Within rev-vdW-DF2+SOC, cubic ScZrMn4 in F-43m is found to have a magnetic moment per atom of 0.31 Bohr magnetons per atom. tetragonal La2ScAg in P4mm was studied in SCAN, where its atomic volume equals 28.7 Å^3/atom. HfSn2GeO8 in Cmm2 was studied in LDA, where its m_e* equals 0.27 m_0. monoclinic La2IrAg in P21/m was studied in PET-OMat-S (machine-learned potential), where its shear modulus (VRH average) equals 16.13 GPa, its E_VRH equals 43.81 GPa, its Hill-averaged Poisson ratio equals 0.358, its longitudinal sound velocity v_l (polycrystalline) equals 2.875 km/s, its speed of sound (shear waves, polycrystal) equals 1.353 km/s and its elastic Debye temperature θ_D equals 150.7 K. Within sX-LDA, InGa2Al3P6 in P-4m2 (at 1 GPa) is found to have a computed E_g of 1.83 eV. Within HSE06, MgY3N in Pm-3m (on the lattice of MgSc3N) is found to have a computed E_g of 0.00 eV. Within PBEsol, trigonal Co2AgGa2 in P-3m1 (remark: without LO-TO splitting) is found to have an ω_max(Γ) of 289 cm⁻¹. triclinic AuCuInGaTeSe3 in P1 was studied in r²SCAN (remark: doubtful: this method may have relaxed the cell to another structure than the given one), where its computed E_g equals 0.23 eV. Within PBEsol, trigonal Hf2Ti2As in P-3m1 is found to have a bulk modulus B of 110 GPa. rhombohedral InTe (indium(II) telluride) in R3m (-3% biaxial strain parallel to (0001)) was studied in r2SCAN+D3(BJ), where its strain energy per atom equals 14.59 meV per atom and its average in-plane stress (σ_xx + σ_yy)/2 (tensile > 0) equals -2.247 GPa. Measurements on ScAlO3 (Pnma) find a volume of 9.30 Å³/atom (293 K, diffraction). rhombohedral ScAlO3 (scandium orthoaluminate) in R3c was studied in r²SCAN, where its atomic volume equals 9.8 Å^3/atom. Sr2NiCu in Amm2 was studied in PBEsol, where its Hill-averaged Poisson ratio equals 0.264, its longitudinal sound velocity v_l (polycrystalline) equals 3.382 km/s, its speed of sound (shear waves, polycrystal) equals 1.916 km/s and its elastic Debye temperature θ_D equals 214.9 K. Within HISS, Ag2AuIn in P4/mmm (on the lattice of Pd2AuIn) is found to have a D(E) averaged from about 0.2 eV below to about 0.2 eV above E_F of 0.205 states/eV per atom and a mean carrier speed at the Fermi energy of 14.59 10⁵ m/s. Within RPA@r2SCAN, cubic AlSe (aluminium monoselenide) in Fm-3m is found to have a ΔE_f of -0.54 eV atom⁻¹. Au2CdHfSe2Te2 in Fmm2 was studied in PBEsol (remark: without LO-TO splitting), where its ω_max(Γ) equals 226 cm⁻¹. orthorhombic IrCuGaAl in Cmme was studied in HSE06, where its computed E_g equals 0.00 eV.